Calculated properties

arsenolite (As4O6) by r2SCAN => V/N 17.7 Å3/atom [observed: volume = 16.98 Å³/atom (diffraction)]
V2Cr2C3 (C2/m) by PBEsol => magnetization M 0.00 Bohr magnetons per atom
TiFe6Ge6 (P6/mmm) by r2SCAN => K_0 142 GPa
Be32TeSe31 (P-43m), (110) slab by r2SCAN => surface energy per unit area 0.55 J/m²
Nb4VS8 (P63/mmc) by r2SCAN => theoretical bandgap 0.00 eV
GeAs2Te4 (R-3m) by an optimally tuned hybrid (PBE-based) => tuned short-range exact-exchange mixing parameter 20.5 %, ⟨r²⟩ − ⟨r⟩² of the Wannier function used for tuning 4.60 Å²
tetragonal ADA (NH6AsO4) by HSE06 => theoretical bandgap 6.31 eV
antiperovskite Ti3InN by r²SCAN+rVV10 => K_0 156 GPa
Hf3TiC4 (R-3m), neutral V_C defect, in the carbon-rich limit by r2SCAN => E_f 0.99 eV
beta-SbBr3, (011) slab by r²SCAN+rVV10 => surface energy per unit area 0.17 J/m²
Hg5Ga2Se8 (I-4m2) by r²SCAN+rVV10 => elongation of the Wulff shape 1, flatness of the Wulff polyhedron 1.13, area fraction of the dominant facet family in the Wulff shape 47 %, Wulff-shape surface energy Σγ_hkl A_hkl/ΣA_hkl 0.36 J/m², formation energy of a 5-nanometer particle -0.314 eV/atom, degree of sphericity of the equilibrium crystal habit 0.93
Ba2MgAl7 (C222) by r²SCAN+rVV10 => ρ 3.36 g/cm^3, energy relative to competing phases -2 meV atom⁻¹, cohesive energy 3.51 eV/atom, D(E_F) 0.19 per eV per atom